Computed values

formula & symmetry & case & observed & method & remark & result \\
\hline
MnAl6Ge2 & P-62m, #189 & - & - & r²SCAN & - & electronic DOS in a window of about ±0.2 eV centered on the Fermi energy 0.291 states/eV per atom \\
WMo2S2Se4 & Cm & - & - & HSE06+D3(BJ) & - & calculated Eg (direct) 1.861 eV \\
PdS & P63/mmc, #194 & - & - & MACE-MPA-0 (machine-learned potential) & - & elastic stiffness c11 72.78 GPa; elastic stiffness c12 124.5 GPa; elastic stiffness c13 103.1 GPa; elastic stiffness c33 170.7 GPa; elastic stiffness c44 -1.45 GPa \\
Fe14AlSn & Cmmm, #65 & -1% biaxial strain in the (010) plane & - & r²SCAN & - & net magnetic moment μ 2.29 μ_B/atom \\
Zr6AuSn & Pm-3, #200 & - & - & HSE06 & - & electronic DOS in a window of about ±0.2 eV centered on the Fermi energy 0.356 states/eV per atom \\
beta-Al2TiO5 & Cmcm, #63 & -1.2% biaxial strain in the (001) plane & - & GGA-PBEsol & - & CBM effective mass 2.30 m_e \\
Ge4SnSTe2Se2 & C2/m & - & - & r²SCAN & doubtful: the gap is so narrow that the bands may be inverted & mh* (harmonic average over directions) 0.069 m_e \\
BaAl2Sn2O8 & P-3, #147 & - & - & LDA+U & - & CBM effective mass 0.45 m_e \\
Nb3WFe2 & P4/mmm, #123 & spins alternating (110) planes & - & MVS & - & calculated band gap 0.00 eV \\
Sr & Im-3m, #229 & +1.5% biaxial strain in the (111) plane & unstrained Sr (γ, bcc, Im-3m): density = 2.52 g/cm³ (high-temperature phase, actual measurement temperature unclear); unstrained Sr (γ, cI2, Im-3m): a = 4.85 Å & r²SCAN & - & cell parameter a 4.854 Å; ρ 2.545 g/cm^3; average nearest-neighbor distance 4.152 Å; shortest Sr nearest-neighbour distance 4.152 Å; maximum distance from Sr to its first-shell neighbors 4.221 Å; out-of-plane strain ε⊥ for the (111) orientation -0.368 % \\
HfZrNi4 & F-43m & - & - & r²SCAN & - & ρ 10.25 g/cm^3; average nearest-neighbor distance 2.573 Å; cell parameter a 6.890 Å; ⟨d⟩ from the Ni site to its 6 NNs 2.436 Å \\
ordered GaScSe1.5Te1.5 & P2/m, #10 & - & - & r2SCAN+D3(BJ) & - & calculated band gap 0.00 eV \\
Ti2V2C3 & R3m, #160 & - & - & MS0 & - & calculated band gap 0.00 eV \\
K2Sb2SSe3 & P1 & at 2 GPa & - & r²SCAN & - & calculated band gap 1.25 eV \\
BaAgPO4 & P-421m, #113 & - & - & r²SCAN & - & mean atomic volume 18.3 Å^3/atom \\
cubic LaAlO3 & Pm-3m & -2% biaxial strain in the (001) plane & unstrained LaAlO3 (R-3c): band gap = 5.6 eV (single crystal, optical measurement) & GW (G0W0@PBE) & - & calculated Eg (direct) 4.676 eV \\